Benchmark for La2Mg17 (P63/mmc)

### Volume
| source | value | notes |
|---|---|---|
| GGA-PBE | 24.81 Å³/atom | calculated |
| PET-MAD-S 1.6 (machine-learned potential) | 24.45 Å³/atom | calculated |
| r²SCAN | 24.74 Å³/atom | calculated |
| measured | 25.05 Å³/atom | diffraction |

### Lattice constant a
| source | value | notes |
|---|---|---|
| GGA-PBE | 10.36 Å | calculated |
| measured | 10.38 Å | Ni17Th2 type |

### Lattice constant c
| source | value | notes |
|---|---|---|
| GGA-PBE | 10.15 Å | calculated |
| measured | 10.27 Å | Ni17Th2 type |
| measured | 10.24 Å | hexagonal |